InBNAs in R3m; PET-MAD-S 1.6 (machine-learned potential); formation energy -0.19 eV/atom
TiHf2N3 in C2/m, -3% [001] uniaxial strain, lateral dimensions fixed; DFT (PBEsol); mean distance to the nearest neighbour 2.155 Å; shortest distance from Ti to its first shell of neighbours 2.124 Å; longest distance from Ti to its first shell of neighbours 2.274 Å
GeSi3 in P3m1; GFN1-xTB (tight binding); elastic constant C44 31.95 GPa; Poisson's ratio (Hill average) 0.283; Vickers hardness (empirical estimate) 6.207 GPa; longitudinal speed of sound in a polycrystal 6.856 km/s; transverse speed of sound in a polycrystal 3.773 km/s; elastic Debye temperature 443.1 K
4H-SiC in P63mc, +2.4% biaxial (0001) strain at constant perpendicular cell length; DFT (PBEsol); calculated band gap 2.00 eV [lab value: unstrained SiC (4H, P63mc): band gap = 3.2 eV (scanning tunnelling spectroscopy)]
CdV2SnO6 in R3; DFT (PBEsol); density 5.887 g/cm³; mean distance to the nearest neighbour 1.940 Å; lattice constant a 5.117 Å; lattice constant c 16.01 Å; mean distance from the V site to its 6 nearest neighbours 1.937 Å
Cd5SSe2Te2 in R3m; DFT (PBEsol); density 5.629 g/cm³; mean distance to the nearest neighbour 2.649 Å; lattice constant a 4.378 Å; lattice constant c 53.69 Å; mean distance from the Cd site to its 4 nearest neighbours 2.686 Å
Ca2N in R-3m, pressurized to 4.5 GPa; MS2; volume 21.8 Å³/atom [lab value: Ca2N (R-3m) at ambient pressure: volume = 24.02 Å³/atom (298 K, diffraction)]
AlGa2InO6 in R3, R3 site ordering, fraction of unlike pairs = 77%; r2SCAN meta-GGA; calculated band gap 2.95 eV
Ga5P2As2Sb in Cm, (001)-plane biaxial strain: -1%; GFN1-xTB (tight binding); energy relative to the unstrained cell 1.596 meV/atom; mean in-plane stress, positive in tension -1.069 GPa
RuZrHfN3 in P21/m; PET-OMat-S (machine-learned potential); volume 11.5 Å³/atom
ZnIn2S4 in I-4; PET-OMAD-S (machine-learned potential); lowest optical phonon at the zone centre (negative if imaginary) 79.43 cm⁻¹
Sn3SiC4 in P-43m, (001)-plane biaxial strain: +1.2%; DFT (PBE); energy relative to the unstrained cell 3.200 meV/atom; mean in-plane stress, positive in tension 2.846 GPa
anti-Ruddlesden-Popper Sr4P2O, (001)-plane biaxial strain: +4.5%; PBE+D3; hole mass (harmonic mean over directions) 0.447 m_e; energy relative to the unstrained cell 34.38 meV/atom; mean in-plane stress, positive in tension 4.192 GPa
wurtzite GaSb; PET-MAD-S 1.6 (machine-learned potential); volume 28.9 Å³/atom
AlGa7N2Sb6 in R3m; DFT (PBE); volume 25.2 Å³/atom
NiRhMnSi in F-43m; PET-OMat-S (machine-learned potential); elastic constant C11 147.1 GPa; elastic constant C12 212.1 GPa; elastic constant C44 65.85 GPa